Computed values

compound; space group; case; theory; remark; theoretical direct gap E_g,dir [eV]; measured
ordered Ga0.5Al0.5N; P3m1; -; HSE06@PBE; -; 3.971; -
Ga2InSc2Y2N7; Imm2; +1% biaxial strain in the (010) plane; r²SCAN; -; 1.530; -
MgBi2SnO6; Cm; at 5 GPa; optB86b-vdW; -; 2.991; -
MoWTeSe3; P1; -; GLLB-SC; -; 1.492; -
SiO2; P6222; +1.6% biaxial strain in the (10-10) plane, other dimensions held; PBE+D3; -; 5.511; unstrained SiO2 (P42/mnm): optical gap = 8.75 eV (single crystal, 290 K, optical absorption threshold)
PbF2; P212121; -; GGA-PBEsol; -; 4.203; PbF2 (Fm-3m): band gap = 5.84 eV (298 K, reflectance)
ordered CdSe0.5Te0.5; P3m1; -; TASK; -; 1.520; -
PbZnO2; P4mm; +2% uniaxial strain along [100]; HSE06@PBE; -; 3.045; -
Cs2GeCl3I3; R3m; -0.75% uniaxial strain along [0001]; r²SCAN; -; 0.478; -
Zr2CaBaO6; P4/mmm; -; HSE06@PBE; -; 5.206; -
calcite-type GaBO3; R-3c; +1.2% biaxial strain in the (0001) plane; GGA-PBEsol; -; 3.936; -
GeBi2Sb2Te7; P3m1; -; HSEsol; doubtful: the step to a band edge, which was taken from another method's bands, may not hold here; 0.487; -
Hf2GeSiO8; I-4; +1.5% biaxial strain in the (110) plane; WC; -; 4.319; -
Zn2Mg2S3Se; P3m1; -; HSE06@PBE; -; 2.766; -
BaSrZr2O6; P4/mmm; +2.4% uniaxial strain along [001]; HSE06@PBE; -; 5.065; -
Sc2GeSiO7; Cm; -; GGA-PBE; -; 4.646; -
PbCdTe2; P3m1; on the lattice of CdHgTe2; B3LYP; -; 2.102; -
ordered CdS0.5Se0.5; P3m1; -0.5% biaxial strain in the (0001) plane; HSE06@PBE; -; 1.435; -
GeSi2O6; C2; +0.8% biaxial strain in the (100) plane; HSE06@PBE; -; 6.862; -
Ga5InP6; P3m1; +5.4% shear strain between [1-100] and [11-20]; LDA; -; 0.555; -
Ge3Si; P-3m1; +1.6% uniaxial strain along [0001], other dimensions held; HSE; -; 0.877; -
HfZrTi2O8; C222; -; GGA-PBE; -; 2.221; -
B3Al2Sb5; I-4m2; -1% biaxial strain in the (001) plane; LAK; -; 0.462; -
Ti2Zr3Pb5O15; Cm; -; PBE0; -; 4.527; -
GeSnO4; Pmn21; -; PBE0@PBE; -; 3.513; -
Ag6GeCrS8; Pm; -; HSE; -; 1.057; -
Hf2BiNaO6; R3; on the lattice of NaBiTi2O6; r²SCAN; -; 3.190; -
SnPbI6; R3; -; SCAN; -; 1.008; -
MoSeS; P-3m1; +0.8% biaxial strain in the (0001) plane; r2SCAN+D3(BJ); -; 0.746; -
TaLiO3; C2/c; -; PBE0@PBE; -; 6.808; TaLiO3 (R3c): smallest direct gap = 4.9 eV (298 K)
Na3Cl2Br; I4/mmm; -; HSE06@PBE; -; 5.891; -
cubic PbHfO3; Pm-3m; started as Pm-3m; GGA-PBEsol; -; 2.364; PbHfO3 (perovskite, Pbam): band gap = 3.4 eV (optical measurement)